crystal	symmetry	system	functional	result	experiment
Fe1 Sb1 V1	F$\bar{4}$3m	pressurized to 2 GPa	PBEsol	calculated band gap 0.32 eV	-
magnesite (MgCO$_{3}$)	-	-	PBEsol	E$_{form}$ -2.14 eV/atom	formation enthalpy -1095.8 kJ/mol (298 K)
B1 P1 S4	I$\bar{4}$	-	PBEsol	static relative permittivity 8.4	-
w-InN	-	pressurized to 4.5 GPa	AM05	mean atomic volume 15.1 Å³ per atom	InN (P63mc) at ambient pressure: volume 15.39 Å³/atom (diffraction)